PtZrGe2(100) slab (Pmn2_1), 8.2 Å film by MS2 -> vacuum work function 4.2 eV
Si3C (P3m1), phosphorus incorporated on the carbon sublattice, 1 in 9 by PBEsol -> energy of substitution -0.6 eV
ordered MnS0.5Te0.5(11-20) slab (R3m), 4.2 Å film by PBE -> ionization energy 4.5 eV
MnP-type NiSi (Pnma), (001) surface, 8.3 Å film by r2SCAN -> near-Fermi-level density of states (DOS, window half-width ≈ 0.2 eV) 0.434 states/eV per atom
Hg2CdS3 (Cmc2_1) by r2SCAN -> mean Hg–neighbor distance (4 nearest neighbors) 2.568 Å
Ni2YGe2 (I4/mmm) by r2SCAN -> average volume per atom 16 A^3/atom
InGaSb2 (P3m1), (11-20) surface, 9.1 Å film by PBEsol+D3 -> E_surf 0.6 J m-2
L10 PdCu (P4/mmm) by PET-OMAD-S (machine-learned potential) (remark: doubtful: the cell and its end members may not have kept one structure) -> mixing energy relative to Pd and Cu in the Fm-3m structure -105.9 meV atom⁻¹
PtTiSiGe(100) slab (Pmn2_1), 7.2 Å film by PBEsol -> near-Fermi-level density of states (DOS, window half-width ≈ 0.2 eV) 0.778 states/eV per atom
WNbS4, neutral niobium vacancy defect in a sheet, 36-atom cell by GFN1-xTB (tight binding) -> near-Fermi-level density of states (DOS, window half-width ≈ 0.4 eV) 0.558 states/eV per atom
Ga4AlAs5 (R3m) by PBE -> unit-cell edge length a 4.074 Å, c-axis lattice parameter 49.88 Å
Cu2InAlO4 (P-3m1), (10-10) surface, 5.4 Å film by SevenNet-l3i5 (machine-learned potential) -> E_surf 0.5 J m-2
zincblende ZnS(110) slab (F-43m), 9.6 Å film by PBE -> ionization energy 6.1 eV; vs measured: ionisation energy 7.5 eV ((110) face, photoemission)
MoSeTe (P-6m2), nitrogen incorporated on the selenium sublattice, 1 in 8 by r2SCAN (remark: doubtful: the moment doesn't fit the electron count, so bands are partly filled on this k-mesh) -> total magnetic moment per cell 0.778 Bohr magnetons, maximum spin magnetic moment on a single atom 0.123 Bohr magnetons
In5GaSe6 (Cm), sheet, 2 layers by HSE06@PBE (remark: doubtful) -> electron affinity 4.4 eV
ZrTi2SSe5 (P3m1), neutral selenium interstitial, 36-atom cell by PBE+D3(BJ) (remark: doubtful) -> near-Fermi-level density of states (DOS, window half-width ≈ 0.4 eV) 0.349 states/eV per atom
Ga2S2Se (Cc), neutral lithium in an interstitial position, 30-atom cell, from the pure elements by PBE (remark: doubtful: it includes the strain energy of another functional's geometry) -> energy of formation -0.5 eV
ordered Sn0.125Ge0.125Si0.75O2 (C2/m) by PBEsol -> theoretical electronic band gap 3.4 eV
Cu5Ni2(100) slab (C2/m), 4.0 Å film by PBE (remark: doubtful) -> near-Fermi-level density of states (DOS, window half-width ≈ 0.2 eV) 0.942 states/eV per atom
ordered Ga0.5Al0.5As0.5Sb0.5 (P3m1), tin incorporated on the aluminum sublattice, 1 in 9 by PBEsol -> unit-cell edge length a 4.206 Å, c-axis lattice parameter 6.885 Å, mean dopant–neighbour distance over the 4 closest atoms 2.730 Å, change in average atomic volume 1.398 %
ordered PbSe0.5Te0.5 (R-3m), bismuth incorporated on the lead sublattice, 1 in 14 by BLYP (remark: doubtful: it includes the strain energy of another functional's geometry) -> energy of substitution 1.4 eV
Ga2AlN3 (P3m1), neutral Al-on-Ga antisite (site 1 of 4), 48-atom cell by PBEsol -> avg. 1NN radial relaxation around the defect (+ outward, − inward) -0.043 Å, maximum atomic displacement in the host lattice 0.053 Å
TaNbBi2 (Imm2), (010) surface, 7.8 Å film by WC -> vacuum work function 4.1 eV
IrO2 (P4_2/mnm), neutral iridium vacancy defect, 24-atom cell, O-rich by r2SCAN+rVV10 (remark: doubtful: it includes the strain energy of another functional's geometry) -> energy of formation 1.1 eV
PtPdTe2(010) slab (P2_1/m), 4.0 Å film by PBEsol -> vacuum work function 4.5 eV
SnGe2SeTe2 (P3m1), neutral Sn vacancy, 24-atom cell, from the pure elements by PBE (remark: doubtful) -> energy of formation 1.0 eV
ordered Ta0.25Nb0.75N (P-6m2), boron incorporated on the nitrogen sublattice (next to 6 Nb), 1 in 16 by vdW-DF-cx (remark: doubtful) -> near-Fermi-level density of states (DOS, window half-width ≈ 0.4 eV) 0.233 states/eV per atom
ScInO3(100) slab (C2/m), 23.0 Å film by MACE-MPA-0+D3(BJ) (machine-learned potential) -> E_surf 1.2 J m-2
4H-Ag(0001) slab, 11.7 Å film by LDA (remark: doubtful: it includes the strain energy of another functional's geometry) -> E_surf 1.2 J m-2; vs measured: Ag (Fm-3m): mean surface energy 1.14 J/m² (crystal-vapour)
TaSi(0001) slab (P6_3/mmc), 4.9 Å film by PBE (remark: doubtful) -> near-Fermi-level density of states (DOS, window half-width ≈ 0.2 eV) 0.939 states/eV per atom
PtHfSi (Pnma), neutral platinum vacancy defect, 24-atom cell, from the pure elements by PBEsol -> energy of formation 3.1 eV
PtGe4(001) slab (P4/nbm), 9.7 Å film by rev-vdW-DF2 -> theoretical electronic band gap 0.0 eV